Simulation summary

AM05 predicts that monoclinic Sc2Pt2Zn [C2/m] has a N(E) within ~0.4 eV of E_F of 0.640 states/eV per atom. r²SCAN gives orthorhombic CsGeBr3 [Pnma] (remark: without LO-TO splitting) a top zone-centre optical mode of 211 cm^-1. As measured, CsGeBr3 (R3m) has a highest zone-centre phonon of 160 cm⁻¹ (powder, unpolarised Raman). r²SCAN predicts that monoclinic Cu2Ga2Te3S [C2] has an average volume per atom of 24.9 Å3/atom. optB88-vdW predicts that monoclinic BaSr2CaSe2S2 [P2/m] has an average volume per atom of 29.8 Å3/atom. r²SCAN gives Sr2Zn4AlGaGe2 [Amm2] a unit cell dimension a of 6.087 Å, a unit-cell edge length b of 6.091 Å, a lattice constant c of 10.89 Å, a crystallographic density D_x of 5.582 g/cc and a ⟨d_NN⟩ of 2.703 Å. rev-vdW-DF2 predicts that 1T-PdSe2 (+2% uniaxial strain parallel to [0001]) (remark: without LO-TO splitting) has a top zone-centre optical mode of 221 cm^-1. In the lab, unstrained PdSe2 (orthorhombic puckered pentagonal layered, Pbca) shows a highest zone-centre phonon of 271.5 cm⁻¹ (300 K, Raman). r²SCAN gives orthorhombic Co2AlSi [Immm] a N(E) within ~0.4 eV of E_F of 0.265 states/eV per atom, an electron spin polarization in an energy window around E_F of 55.64 % and a maximum local spin moment of 0.729 Bohr magnetons. PET-OMat-S+D3(BJ) (machine-learned potential) gives tetragonal AgZn2GaSe4 [I-42m] (+2.4% uniaxial strain parallel to [110]) (remark: without LO-TO splitting) a top zone-centre optical mode of 245 cm^-1. PET-OMAD-S (machine-learned potential) gives cubic SnPb3 [Pm-3m] a transverse acoustic velocity v_T in polycrystalline form of 0.927 km s⁻¹ and a θ_D^el of 101.6 K. rev-vdW-DF2 gives SrZnSi3 [I4mm] an average volume per atom of 19.4 Å3/atom. WC predicts that orthorhombic ZrTa2C3 [Immm] has a N(E) within ~0.2 eV of E_F of 0.288 states/eV per atom. PBEsol predicts that Na2LiSbSe4 [I-4] (remark: doubtful: it relaxed to a cell whose proportions differ from the given one's by over 8%) has an average volume per atom of 26.6 Å3/atom. PBEsol predicts that cubic Fr2LuAgBr6 [Fm-3m] (+1.5% uniaxial strain parallel to [110]) has a calculated bandgap energy of 2.72 eV. PBEsol predicts that tetragonal NaLi3O2 [P-4m2] has a lowest zone-center optical phonon frequency (negative if imaginary) of 95.59 cm^-1, an average ε_∞ of 3.003, a polarization-averaged long-wavelength refractive index of 1.733 and a Δn (n_e − n_o) of 0.003. SOGGA predicts that rhombohedral Cs2K2ZnSb2 [R-3m] has a lowest zone-center optical phonon frequency (negative if imaginary) of 26.39 cm^-1. PET-OMat-S (machine-learned potential) predicts that orthorhombic YHfAg4 [Cmmm] has a Hill shear modulus of 30.23 GPa, a Hill-averaged Young's modulus of 81.51 GPa, a Poisson's ratio (Hill) of 0.348, an isotropic aggregate V_P of 3.679 km s⁻¹, a transverse acoustic velocity v_T in polycrystalline form of 1.775 km s⁻¹ and a θ_D^el of 218.3 K.